Simulation summary

PBE predicts that La₉Ni [Cmcm, no. 63] has a volume of 34.2 Å³ per atom.

r2SCAN predicts that KCaO₆(O₂) [Iba2, no. 45] (remark: the magnetic order is undecided) has a largest atomic moment of 0.33 μB, a magnetisation of 0.07 T and a lead of parallel spins over the best other order of -1 meV per magnetic atom.

r2SCAN gives Gd₂YbSnC [P4/mmm, no. 123] a largest atomic moment of 6.96 μB, a magnetisation of 1.37 T, a size of the spin polarisation at Fermi level of 92 % and a lead of parallel spins over the best other order of 1 meV per magnetic atom.

r²SCAN+rVV10 gives TaTcTe₄ [Pmma, no. 51] a formation energy of -0.37 eV per atom.

r²SCAN+U gives FrFeMo₂O₈ [P3̄, no. 147] a computed least direct gap of 2.99 eV.

PBE gives MgHfRh₂ [Fm3̄m, no. 225] a formation energy of -0.84 eV per atom.

r2SCAN gives Ta₃B₈ [Fmmm, no. 69] a density of 9.93 g/cm³, a cohesive energy of 7.29 eV/atom and a states at Fermi level of 0.17 per eV per atom.

r2SCAN gives NaMnInS₃ [Cmcm, no. 63] a volume of 22.0 Å³ per atom.

r2SCAN gives PdPtBe₂ [I4/mmm, no. 139] a magnetic moment of 0.00 μB per atom.

r2SCAN gives L12 Fe₃Ni [Pm3̄m, no. 221] a magnetic moment of 2.29 μB per atom.

r2SCAN predicts that MgNi3Be2 [P6/mmm] has a formation energy of -0.20 eV per atom.

r²SCAN+U gives Rb₂CuCrF₆ [Fm3̄m, no. 225] a largest atomic moment of 2.50 μB, a magnetisation of 0.00 T and a lead of parallel spins over the best other order of -1.2 meV per magnetic atom.

r2SCAN predicts that V₅Ir₂Si [Pmm2, no. 25] (nonmagnetic calculation) has a formation energy of -0.57 eV per atom.

r2SCAN predicts that Ta2BC [Pmmn] has an energy above competing phases of 3 meV/atom.

PBE predicts that scandium dioxide (ScO₂) [P4₂/mnm, no. 136] has a volume of 13.0 Å³ per atom.

r²SCAN+U with independent particles and HSE06's gap, where absorption reaches 1 per μm predicts that K₆Mn₇Sb₃O₁₈ [P1̄, no. 2] (gap: HSE06, wavelength: 589, thickness: 500) has a photon energy at which absorption reaches 1 per μm of 2.04 eV.

r²SCAN+rVV10 predicts that Li2Ge(CN2)2 [P-3m1] has a volume of 11.7 Å³ per atom.

When HgF2 (Fm-3m) is measured, the cohesive energy is 2.25 eV per atom (heats of formation). r2SCAN predicts that HgF2 [Fm-3m] has a density of 9.28 g/cm³ and a cohesive energy of 2.35 eV/atom.

r2SCAN predicts that K₂MoO₃F [I4mm, no. 107] has a computed band gap of 0.00 eV.

HSE06 predicts that Rb₂Ba₂(O₂)₃ [I2₁3, no. 199] has a computed least direct gap of 4.67 eV.

PBE predicts that Na3Cr2O4F [R3m] has a largest atomic moment of 2.37 μB, a magnetisation of 0.00 T and a lead of parallel spins over the best other order of -39 meV per magnetic atom.

r2SCAN gives V₃Re₃FeSi [R3m, no. 160] a magnetic moment of 0.00 μB per atom.

In the lab, AgBiSe2 (R-3m) shows a volume of 24.77 Å³/atom (diffraction). HSE06 gives rhombohedral AgBiSe2 [R-3m] a volume of 24.9 Å³ per atom.

r2SCAN predicts that Y₃CuAl₃Ge₂ [P6̄2m, no. 189] has a density of 5.23 g/cm³, an energy above competing phases of -23 meV/atom, a cohesive energy of 4.59 eV/atom and a states at Fermi level of 0.38 per eV per atom.